DFT results

hexagonal VSiC2 (space group P63mc, No. 186) (at the lattice parameters of TaSiC2) was studied in PBEsol, where its mean nearest-neighbour distance equals 1.968 Å and its mean distance d_avg of the 4 nearest atoms from the V site equals 2.022 Å. tetragonal Pb2HfTiO6 (space group P4mm, No. 99) was studied in PBEsol (remark: doubtful), where its Debye temperature ΘD from the average sound velocity equals 332.1 K. Within PW91, trigonal WRu2Co3 (space group P3m1, No. 156) (remark: doubtful: it includes the strain energy of another functional's geometry) is found to have a formation energy of 0.20 eV/atom. In the lab, Si (P63/mmc) shows a band gap of 1.2 eV (4-layer polytype, optical transmission). hexagonal diamond Si (space group P63/mmc) was studied in B3PW91, where its computed electronic band gap equals 1.80 eV. Ba2CdB6O12 (space group R-3) was studied in HSE06@PBE, where its computed minimum vertical band gap equals 6.379 eV. Within PBE, monoclinic KBiSn2O6 (space group C2/m, No. 12) is found to have a volume per atom of 18.6 Å3/atom. Within PBEsol, cubic MnCoGa2 (space group Fm-3m, No. 225) is found to have a near-Fermi-level density of states (DOS, window half-width ≈ 0.2 eV) of 1.526 states/eV per atom, a ⟨vF⟩ of 1.496 10⁵ m/s, a spin polarisation of the electronic states near the Fermi level of -82.13 % and a maximum site-projected spin moment of 1.464 μ_B. Within r²SCAN, trigonal Ag2Cu7Sn3 (space group P3m1, No. 156) is found to have a near-Fermi-level density of states (DOS, window half-width ≈ 0.4 eV) of 0.217 states/eV per atom. trigonal In3GaSe4 (space group P3m1, No. 156) (+0.5% isotropic strain within the (0001) plane) was studied in HSE06@PBE, where its computed electronic band gap equals 0.81 eV. rhombohedral ScAlN2 (space group R-3m, No. 166) was studied in LAK, where its computed electronic band gap equals 1.08 eV. rhombohedral Tl3AsS3 (space group R3m, No. 160) (+2% isotropic strain within the (11-20) plane) was studied in HSE06@PBE, where its computed electronic band gap equals 1.42 eV. In experiments on unstrained NaSnP (P63mc), the optical gap is 0.95 eV (from a Tauc plot for an indirect gap, at an unstated temperature, by diffuse reflectance). Within HSE06, tetragonal NaSnP (space group P4/nmm, No. 129) (at the lattice parameters of NaZnP) is found to have a computed electronic band gap of 0.00 eV.